Task: estimate the DFT-PBE result for hexagonal Nd2Co12As3P4 in P-6, #174.
Answer: mean atomic volume 13.0 Å³/atom

Task: estimate the MACE-MPA-0 (machine-learned potential) result for trigonal ScGaAl2N4 in P3m1, #156 (P3m1-ordered, unlike-pair fraction 40%).
Answer: mean atomic volume 11.8 Å³/atom

Q: What does DFT (LDA) give for cubic CuPdNiGa in F-43m, #216 (pressure: 5 GPa)?
A: The mean atomic volume is 11.8 Å³/atom.

Q: What does GFN1-xTB (tight binding) give for rhombohedral Ge7Si3 in R3m, #160 (under biaxial strain of +0.8% in the (10-10) plane)?
A: The mean atomic volume is 23.9 Å³/atom.

Q: What does DFT-PBEsol give for trigonal Ge5Si in P3m1, #156?
A: The mean atomic volume is 22.4 Å³/atom.

Q: What does DFT-PBEsol give for wurtzite gallium antimonide (wurtzite-type initial configuration)?
A: The mean atomic volume is 28.5 Å³/atom.

Task: estimate the PET-OMAD-S (machine-learned potential) result for AlInN2 in P4/nmm.
Answer: mean atomic volume 10.6 Å³/atom

Q: What does MACE-MPA-0 (machine-learned potential) give for cubic HfZr3O8 in Pm-3m, #221?
A: The mean atomic volume is 11.3 Å³/atom.

Task: estimate the DFT (LDA) result for orthorhombic GeSb2Se2Te2 in Imm2, #44.
Answer: mean atomic volume 27.9 Å³/atom

Task: estimate the MACE-MPA-0 (machine-learned potential) result for hexagonal TaTiN2 in P-6m2, #187.
Answer: mean atomic volume 10.4 Å³/atom

Q: What does MACE-MPA-0 (machine-learned potential) give for monoclinic BaBiO3 in C2/m (-1.2% biaxial strain in the (010) plane)?
A: The mean atomic volume is 17.0 Å³/atom.
As measured, unstrained BaBiO3 (C2/m) has a volume of 16.51 Å³/atom (diffraction).

Task: estimate the SevenNet-0+D3(BJ) (machine-learned potential) result for monoclinic YInN2 in P21/m, #11 (under biaxial strain of +3% in the (010) plane).
Answer: mean atomic volume 14.2 Å³/atom

Q: What does PET-OMat-S+D3(BJ) (machine-learned potential) give for monoclinic CuGaSSe in Cc, #9 (pressure: 2 GPa)?
A: The mean atomic volume is 19.5 Å³/atom.

Task: estimate the PBE+D3(BJ) result for cubic potassium lead tribromide (KPbBr3) in Pm-3m, #221 (pressure: 2 GPa).
Answer: mean atomic volume 37.5 Å³/atom

Task: estimate the DFT (LDA) result for cubic indium (In) in Im-3m, #229.
Answer: mean atomic volume 24.5 Å³/atom
Experiment gives In (I4/mmm) a volume of 26.14 Å³/atom (diffraction).

Task: estimate the MACE-MPA-0 (machine-learned potential) result for HfNb2TiC4 in C2/m (+1.2% biaxial strain in the (001) plane).
Answer: mean atomic volume 11.6 Å³/atom